Simulation summary

CsCl-type ScAu
functional: revPBE+D3
lattice constant a: 3.339 Å
lab value: a = 3.37 Å (diffraction)